Experimentally, Mo0.25W0.75S2 (alloy, P63/mmc) has a band gap of 2.27 eV (1 layer, 300 K, scanning tunnelling spectroscopy). When W3MoS8 (Imm2) (+1.5% biaxial strain in the (010) plane) is calculated with GFN1-xTB (tight binding), the theoretical min. direct gap is 1.405 eV.
When ordered Mg$_{0.75}$Zn$_{0.25}$O (Pm$\bar{3}$m, #221) is calculated with rSCAN, the theoretical min. direct gap is 4.259 eV.
We ran HSE06@PBE on ordered GeS$_{0.5}$Se$_{1.5}$ (C2, #5) (+1% (100) biaxial strain) and found that its theoretical min. direct gap is 2.717 eV.
When a freestanding sheet of SbInSe$_{2}$Te is calculated with HSE, the theoretical min. direct gap is 1.608 eV.